We ran PBE0 on ordered ZnSe0.5Te0.5 (P-4m2, No. 115) (uniaxially strained by +3% along [001]) and found that its theoretical band gap is 2.3 eV. Experiment gives unstrained ZnSe0.5Te0.5 (alloy, F-43m) a band gap of 2.12 eV.

When NbZrCN (I41md, No. 109) is calculated with PBEsol, the stiffness matrix element C33 is 588.1 GPa, the stiffness matrix element C44 is 141.5 GPa, the isotropic Poisson ratio (VRH) is 0.235, the polycrystalline longitudinal elastic wave velocity v_l is 8.305 km/s, the polycrystalline transverse sound velocity is 4.887 km/s and the Debye temperature from elastic wave velocities is 714.9 K.

We ran PBEsol on AlGa2N3 (I-4m2, No. 119) (biaxially strained by -0.5% in the (001) plane) and found that its strain perpendicular to the (001) plane is 0.572 %.

When AlB2-type TaB2 is calculated with PET-OMAD-S (machine-learned potential), the stiffness matrix element C44 is 222.2 GPa, the frequency of the highest optical mode at Γ in the computed cell is 776.9 1/cm, the isotropic Poisson ratio (VRH) is 0.223, the polycrystalline longitudinal elastic wave velocity v_l is 6.415 km/s, the polycrystalline transverse sound velocity is 3.830 km/s and the Debye temperature from elastic wave velocities is 605.9 K. When it is measured, the Debye temperature is 452 K (calorimetric, low temperature, acoustic modes only convention, low-temperature heat capacity).

When zinc-blende BP (F-43m) is calculated with MACE-MPA-0 (machine-learned potential), the cell volume per atom is 12 Å³ per atom. Experiment gives BP (F-43m) a volume of 11.68 Å³/atom (diffraction).

When beta-Li3Sb is calculated with LDA (VWN), the directional harmonic mean hole mass ⟨1/m_h*⟩⁻¹ is 0.283 m0.

When Co2LaB2 (I4/mmm, No. 139) (uniaxially strained by +2% along [001]) is calculated with PBEsol (remark: without LO-TO splitting), the highest optical phonon frequency at Γ is 613 1/cm.

We ran HSEsol on ordered In0.75Ga0.25As (P-4m2, No. 115) and found that its theoretical band gap is 0.4 eV. In the lab, In0.75Ga0.25As (alloy, F-43m) shows a band gap of 0.57 eV (12 K, band-to-band photoluminescence peak).